crystal, symmetry, experiment, functional, elastic constant C33 [GPa], elastic constant C44 [GPa], elastic constant C66 [GPa]
body-centered cubic tantalum, -, "C44 = 82.5 GPa (bcc, 298 K)", HSEsol, 294, 84.4, 84.4
2H-SnS2, P-3m1, "C33 = 39 GPa (2H (also labelled 1T), trigonal berndtite, single crystal, 295 K, rho*v_L^2 from time-domain Brillouin scattering velocity)", OFR2, 17.2, 6.1, 46.3
half-Heusler ErPdSb, -, -, LAK, 140, 53.1, 53.1
tricobalt tetroxide (Co3O4), "Fd-3m, #227", -, optB88-vdW, 304, 92.5, 92.5
rock-salt potassium bromide, "Fm-3m, #225", "C44 = 5.1 GPa (NaCl structure, 298 K, adiabatic)", BEEF-vdW, 32.9, 5.4, 5.4
CsCl-type LaAg, "Pm-3m, #221", "C44 = 20.9 GPa (270 K, elastic constant measurement)", vdW-DF2, 58.2, 17.4, 17.4
η′-Cu6Sn5, -, -, DFT-r2SCAN, 146, 37.1, 41.4
cubic barium zirconate, -, -, rVV10, 297, 84.5, 84.5